Computed values

At the PBE+D3(BJ) level, a free-standing 2D crystal of Al1 S2 Se2 V1 (Pm) (1 layer) shows a mean nearest-neighbour (NN) spacing of 2.380 angstrom, a vertical height h between the lowest and highest atoms of 2.922 angstrom, a lattice parameter a of 3.293 angstrom and a lattice constant b of 6.009 angstrom.
Experiment gives bulk SiC (cubic, F-43m) a smallest direct gap of 6.0 eV (300 K). According to HSE06, 2H-SiC(10-10) (P63mc) (10.7 Å film, hydrogen-capped) has a calculated direct gap Eg,dir of 4.087 eV.
According to PBE, In3Al2BN6 (P31m) has a bulk modulus B0 of 159 GPa.
According to vdW-DF-C09, a neutral Se-site vacancy (site 3 of 3) in Pt2 S1 Se3 (Pm) (24-atom cell, from the pure elements) (remark: doubtful: it includes the strain energy of another functional's geometry) has an energy of formation of 2.0 eV.
According to MACE-MPA-0 (machine-learned potential), C1 N1 Ti2(11-20) (R-3m) (7.5 Å film) has a surface energy of 3.2 J m⁻².
According to rev-vdW-DF2, As3 H5 O10 (P-1) has a calculated direct gap Eg,dir of 3.146 eV.
According to PBEsol, Co1 Ni1 Si2(010) (Pmn21) (15.5 Å film) has a surface energy of 2.9 J m⁻².
At the HSE06@PBE level, a neutral H-site vacancy in boehmite (HAlO2) (Cmc21) (under +0.8% of biaxial strain in the (010) plane, 32-atom cell) shows a calculated largest gap near EF of 5.318 eV, a calculated energy gap between occupied and unoccupied states of 1.738 eV, a total magnetization of the cell of 0.998 μ_B and a highest spin moment of any atom of 0.368 μ_B.
At the PBEsol level, Hg1 Se1 Te1 Zn1(11-20) (R3m) (4.3 Å film) shows a mean nearest-neighbour (NN) spacing of 2.478 angstrom, a film thickness measured between the outermost atomic centers of 2.637 angstrom and a shortest interatomic distance of 2.388 angstrom.
At the PBE level, Cl2 Li1 Na1(11-20) (R-3m) (11.3 Å film) shows a conduction band minimum below the vacuum level of 1.7 eV.
According to PBE+D3(BJ), Hf3TiSe8 (C2/m) (remark: doubtful: the cell's symmetry or starting geometry may have kept it from a lower structure) has a calculated band gap of 0.0 eV.
At the PBE level, a Hg-for-In substitution in Fe3 In1 O6 (R3) (1 in 4) shows a total magnetization of the cell of 19 μ_B and a highest spin moment of any atom of 3.721 μ_B.
According to PBEsol, a Si-for-As substitution in As2 Ga1 In5 N4 (P31m) (1 in 6) has a lattice parameter a of 6.456 angstrom, a unit-cell parameter c of 6.048 angstrom, an avg. dopant–NN distance (4 neighbors) of 2.497 angstrom and a relative variation of the volume per atom of -0.303 %.
According to r2SCAN, a Cl-for-O substitution (site 2 of 7) in La1 O9 Ta3 (C2/m) (1 in 18) (remark: doubtful: it includes the strain energy of another functional's geometry) has a substitution energy E_sub of 3.5 eV.
According to PBEsol, Ag1 Cl4 Li3 (R-3m) has a lattice parameter a of 3.643 angstrom, a unit-cell parameter c of 36.38 angstrom, a ρ of 3.223 g/cc, a mean nearest-neighbour (NN) spacing of 2.572 angstrom and an avg. distance from Li to its 6 NNs of 2.553 angstrom.
According to revPBE, Al1 Mo1 Nb1(11-20) (P3m1) (6.8 Å film) has a work function of 4.0 eV.
At the PBE level, a neutral Ni-on-Co antisite in Co1 Ni1 Si4 (R-3m) (24-atom cell) shows a mean outward NN displacement Δr around the defect of 0.028 angstrom and a maximum atomic displacement in the host lattice of 0.028 angstrom.
According to revPBE, rocksalt SnS (Fm-3m) has a maximum zone-centre phonon frequency ω_max of the modelled cell of 105.2 cm-1.
At the PBE level, O3 Si1 Zn1 (C2/m) shows an avg. distance from Si to its 6 NNs of 1.819 angstrom.
According to HSE06+D3(BJ), a free-standing 2D crystal of B1 C15 (close pair) has a conduction band minimum below the vacuum level of 5.0 eV.
At the PBEsol level, a (110) thin film of Cd1 O1 (about 9 Å thick) shows an ionisation energy of 5.8 eV.
At the r²SCAN+rVV10 level, Al1 F4 K1(100) (I-4m2) (11.0 Å film) shows a surface energy of 0.3 J m⁻².
As measured, GeTe (Fm-3m) has a volume of 26.81 Å³/atom (diffraction). According to MS2, cubic GeTe has a mean atomic volume of 26 Å3/atom.
At the PBEsol level, Al substituting for Mg in Mg2Si (Fm-3m) (1 in 32) (remark: doubtful) shows a substitution energy E_sub of 0.6 eV.
According to AM05, Fe1 Ga2 Ge2 W1 (P-4m2) has a net magnetic moment μ of 0.4 μB per atom.
In experiments on SiO2 (P42/mnm), the optical gap is 8.75 eV (single crystal, 290 K, optical absorption threshold). At the HSE06@PBE level, moganite (SiO2) (C2/c) shows a calculated direct gap Eg,dir of 7.855 eV.
At the PBEsol level, Al1 N6 Sc5 (C2/m) shows an E_f of -1.9 eV atom⁻¹.
At the LDA level, Sn2GeSe6 (P-31m) (remark: doubtful: the gap is so narrow that the bands may be crossed or inverted) shows a calculated band gap of 0.1 eV.
According to r2SCAN, a Zr-for-Hf substitution in C1 Hf2 N1 (P-3m1) (1 in 18) has an average DOS within approximately ±0.4 eV of the Fermi level of 0.271 states/eV per atom.
According to PBEsol, a neutral Al-site vacancy in Al1 In1 Mg1 O4 (Imma) (28-atom cell) has a total magnetization of the cell of 3.001 μ_B and a highest spin moment of any atom of 0.413 μ_B.
According to r2SCAN, a Hg-for-In substitution (site 1 of 3) in Al1 In3 S6 (R3) (1 in 9) has a lattice parameter a of 6.449 angstrom, a unit-cell parameter c of 17.51 angstrom and a relative variation of the volume per atom of 0.487 %.
According to PET-OMat-S (machine-learned potential), Pt1 Si1 Ti1(001) (Pnma) (11.1 Å film) has a surface energy of 2.1 J m⁻².